Computed values

With OFR2, we obtain for V_Se[0] (site 4 of 4) in Se [#19] (supercell of 32 atoms) a computed widest band gap in the vicinity of the Fermi level of 1.440 eV and a computed ε(lowest unoccupied) − ε(highest occupied) of 1.440 eV. Measurements on undoped Se (grey selenium) find a band gap of 1.8 eV (300 K). With HSE06 hybrid DFT, we obtain for SnGe5SSe5 [#6] a computed widest band gap in the vicinity of the Fermi level of 0.429 eV and a computed ε(lowest unoccupied) − ε(highest occupied) of 0.429 eV. With HSE12s, we obtain for a freestanding sheet of Mo2Se3Te a computed widest band gap in the vicinity of the Fermi level of 1.764 eV and a computed ε(lowest unoccupied) − ε(highest occupied) of 1.764 eV. With DFT-LDA, we obtain for NiC2O4 [#14] (remark: not the ground state; doubtful) a computed widest band gap in the vicinity of the Fermi level of 0.401 eV. With HSE06 hybrid DFT, we obtain for Al_Ga (site 3 of 3) in Ga7InSb8 [#42] (14.3% Al-doped) a computed widest band gap in the vicinity of the Fermi level of 0.781 eV and a computed ε(lowest unoccupied) − ε(highest occupied) of 0.781 eV. Calculations on Ca substituting for Mg (site 3 of 3) in Mg3Zn5O8 [R3m] (1 in 9) with HSE06 hybrid DFT yield a computed widest band gap in the vicinity of the Fermi level of 2.830 eV and a computed ε(lowest unoccupied) − ε(highest occupied) of 2.830 eV. With HSE06 hybrid DFT, we obtain for a freestanding sheet of GaTaOCl4 a computed widest band gap in the vicinity of the Fermi level of 2.947 eV and a computed ε(lowest unoccupied) − ε(highest occupied) of 2.947 eV. Calculations on Ba_La in LaO2 [#71] (1/10 substitution) with HSE06 hybrid DFT yield a computed widest band gap in the vicinity of the Fermi level of 4.245 eV, a computed ε(lowest unoccupied) − ε(highest occupied) of 0.000 eV and a max. atomic spin moment ms of 0.084 μ_B. Calculations on H_i[0] in TiBaF5 [#15] (supercell of 42 atoms) with HSE06 hybrid DFT yield a computed widest band gap in the vicinity of the Fermi level of 2.256 eV, a computed ε(lowest unoccupied) − ε(highest occupied) of 1.349 eV, a net spin magnetic moment per cell of 5 μ_B and a max. atomic spin moment ms of 0.910 μ_B. Calculations on Se_N (site 1 of 3) in WHfBaN4 [#11] (1/16 substitution) with DD-RSH-CAM (remark: doubtful) yield a computed widest band gap in the vicinity of the Fermi level of 1.590 eV. Calculations on V_O[0] (site 10 of 10) in Nb3TaO10 [#1] (supercell of 28 atoms) with HISS yield a computed widest band gap in the vicinity of the Fermi level of 2.606 eV and a computed ε(lowest unoccupied) − ε(highest occupied) of 1.550 eV. With r2SCAN meta-GGA, we obtain for Hf_Ba in rhombohedral double perovskite TaBiBa2O6 (1/8 substitution) a computed widest band gap in the vicinity of the Fermi level of 2.262 eV and a computed ε(lowest unoccupied) − ε(highest occupied) of 1.301 eV. When TaBiBa2O6 (R-3) is measured, the band gap is 3.2 eV (film, 40 nm, optical absorption). Calculations on V_O[0] (next to 1 Al, 2 Ga and 1 Mg) in AlGa3Mg2O8 [#12] (supercell of 28 atoms) with DD-RSH-CAM yield a computed widest band gap in the vicinity of the Fermi level of 4.109 eV and a computed ε(lowest unoccupied) − ε(highest occupied) of 4.109 eV. With r2SCAN meta-GGA, we obtain for Cl_S in Al2CS [#122] (1/10 substitution) a computed widest band gap in the vicinity of the Fermi level of 2.103 eV and a computed ε(lowest unoccupied) − ε(highest occupied) of 0.000 eV. Calculations on Co_Al in AlCd2AgTe4 [#121] (1/4 substitution) with DD-RSH-CAM yield a computed widest band gap in the vicinity of the Fermi level of 1.572 eV, a computed ε(lowest unoccupied) − ε(highest occupied) of 0.000 eV, a net spin magnetic moment per cell of 2 μ_B and a max. atomic spin moment ms of 2.700 μ_B. Calculations on As_Bi (8-fold site) in Bi2MgBa2 [#36] (1/12 substitution) with r²SCAN+SOC yield a computed widest band gap in the vicinity of the Fermi level of 0.503 eV and a computed ε(lowest unoccupied) − ε(highest occupied) of 0.503 eV.